{"compound": "LiMnSb", "space_group": "P4/nmm, tetragonal", "method": "r²SCAN", "atomic volume [Å³/atom]": 21.0}
{"compound": "MgTiNi2Bi2", "space_group": "I-42d, tetragonal", "method": "r2SCAN+rVV10", "atomic volume [Å³/atom]": 18.8}
{"compound": "CsInSeCl2", "space_group": "Pnma, orthorhombic", "method": "r2SCAN+rVV10", "atomic volume [Å³/atom]": 32.4}
{"compound": "Sr2AlNbO6", "space_group": "Fm-3m, cubic", "method": "r2SCAN+rVV10", "atomic volume [Å³/atom]": 11.7}
{"compound": "InSiTe3", "space_group": "R-3", "method": "rev-vdW-DF2", "atomic volume [Å³/atom]": 31.2}
{"compound": "BaZrO2F2", "space_group": "Cmc21", "method": "r²SCAN", "atomic volume [Å³/atom]": 15.9}
{"compound": "CsYS2", "space_group": "R-3m", "method": "r²SCAN", "atomic volume [Å³/atom]": 29.2}
{"compound": "Li4Ba2AlP", "space_group": "Pmm2, orthorhombic", "method": "r²SCAN", "atomic volume [Å³/atom]": 25.6}
{"compound": "CsRhGe", "space_group": "P4/nmm, tetragonal", "method": "r2SCAN+rVV10", "atomic volume [Å³/atom]": 26.9}
{"compound": "AlAsO3", "space_group": "R-3", "method": "r2SCAN+rVV10", "atomic volume [Å³/atom]": 12.3}
{"compound": "L10 PtZn", "space_group": "P4/mmm, tetragonal", "method": "r²SCAN", "atomic volume [Å³/atom]": 14.2, "measured": "volume = 14.40 Å³/atom (diffraction)"}
{"compound": "SbOF3", "space_group": "P-1, triclinic", "method": "r2SCAN+rVV10", "atomic volume [Å³/atom]": 13.0}
{"compound": "Rh2O3(II)-type Al2O3", "method": "GGA-PBEsol", "atomic volume [Å³/atom]": 8.4, "measured": "Al2O3 (R-3c): volume = 8.48 Å³/atom (diffraction)"}
{"compound": "Ca2HgN2", "space_group": "I4/mmm, tetragonal", "method": "r2SCAN+rVV10", "atomic volume [Å³/atom]": 16.9}
{"compound": "Ca2AuIn", "space_group": "P4/mmm, tetragonal", "method": "GGA-PBE", "atomic volume [Å³/atom]": 26.5}
{"compound": "Sr2CdAs2", "space_group": "Cmc2_1, orthorhombic", "method": "r²SCAN", "atomic volume [Å³/atom]": 29.0, "measured": "volume = 28.52 Å³/atom (150 K, diffraction)"}
{"compound": "Sr3As11P3", "space_group": "P21", "method": "r2SCAN+rVV10", "atomic volume [Å³/atom]": 25.4}
{"compound": "Ba3Lu2O5Te", "space_group": "P4/mmm, tetragonal", "method": "r²SCAN", "atomic volume [Å³/atom]": 20.4}
{"compound": "LiAuTe", "space_group": "Cmcm", "method": "HSE", "atomic volume [Å³/atom]": 27.8}
{"compound": "Li2SnF4", "space_group": "C2/m", "method": "r²SCAN", "atomic volume [Å³/atom]": 12.4}
{"compound": "Ga(NH3)H3", "space_group": "Pmn21", "method": "HSE06+D3", "atomic volume [Å³/atom]": 10.9}
{"compound": "TlBa2BiS4", "space_group": "Cmmm, orthorhombic", "method": "r2SCAN+rVV10", "atomic volume [Å³/atom]": 29.8}
{"compound": "HfTi2Ir2B2", "space_group": "Cmmm", "method": "r²SCAN", "atomic volume [Å³/atom]": 12.9}
{"compound": "Li2BiCuI6", "space_group": "R3, rhombohedral", "method": "r2SCAN+D4", "atomic volume [Å³/atom]": 34.9}